(11-20) ferroelectric LiO3Ta surface, thickness t = 10.3 Å
functional: PBEsol
calculated direct band gap: 3.419 eV
lab value: bulk LiO3Ta (R3c): smallest direct gap = 4.9 eV (298 K)

cubic perovskite GaLaO3
functional: PBE
calculated electronic band gap: 3.36 eV
lab value: GaLaO3 (orthorhombic perovskite, Pnma): band gap = 4.4 eV

ordered Hf0.5Ti0.5N (space group P3m1), substitutional molybdenum impurity at the hafnium site (MoHf) (site 2 of 3), sublattice concentration 1/12
functional: rSCAN
average DOS within approximately ±0.4 eV of the Fermi level: 0.354 states/eV per atom

(100) CrSi2Ti surface (space group Imm2), thickness t = 8.9 Å
functional: PBEsol
remark: doubtful
work function Φ: 3.79 eV

(001) orthorhombic NiSi surface (space group Pnma), thickness t = 13.8 Å
functional: revPBE
remark: doubtful: it includes the strain energy of another functional's geometry
surface energy per unit area: 1.76 J m⁻²

S phase (Al2CuMg), substitutional cadmium impurity at the magnesium site (CdMg), sublattice concentration 1/12
functional: r2SCAN
energy of substitution: 0.70 eV

In3Al3P2Sb4 (space group P3m1), neutral Al-on-In antisite (site 1 of 3), 36-atom cell, from the pure elements
functional: LDA
remark: doubtful: it includes the strain energy of another functional's geometry
formation enthalpy: -0.09 eV

Cu (space group Fm-3m)
functional: PBEsol
average DOS within approximately ±0.2 eV of the Fermi level: 0.298 states/eV per atom
Fermi-surface average of vF: 10.92 10⁵ m/s

monoclinic Ag2Te
functional: r2SCAN
a: 8.002 angstrom
b-axis lattice constant: 4.499 angstrom
length of lattice vector c: 9.055 angstrom
lab value: a = 8.162, b = 4.467, c = 8.973 Å (monoclinic beta phase, P21/c setting, on the paper's own axes)

(110) MgAgAs-type AuPbY surface, thickness t = 7.1 Å
functional: MACE-MPA-0 (machine-learned potential)
surface energy per unit area: 0.85 J m⁻²

CdMg2Se6Zn3 (space group P31m)
functional: GLLB-SC
harmonic mean of the directional hole effective masses: 0.421 mₑ

(100) Ge2IrPt surface (space group Pmn2_1), thickness t = 5.5 Å
functional: PBEsol+SOC
remark: doubtful
average DOS within approximately ±0.2 eV of the Fermi level: 0.493 states/eV per atom

CoNiRu2 (space group Pmmm)
functional: PBEsol
remark: without LO-TO splitting
maximum zone-center phonon frequency (no LO-TO splitting): 248 cm⁻¹

(001) CoCu5 surface (space group P2/m), thickness t = 12.4 Å
functional: PBEsol
average DOS within approximately ±0.2 eV of the Fermi level: 0.706 states/eV per atom
spin polarization P close to the Fermi level: -49.39 %
largest atomic spin magnetic moment: 1.381 Bohr magnetons

Ir2Si2TaZr (space group Pmn2_1), neutral zirconium-site vacancy (VZr), 24-atom supercell
functional: PBE
average DOS within approximately ±0.4 eV of the Fermi level: 0.564 states/eV per atom

(11-20) PbSe2Ta surface (space group P-6m2), thickness t = 5.1 Å
functional: PBE
work function Φ: 4.34 eV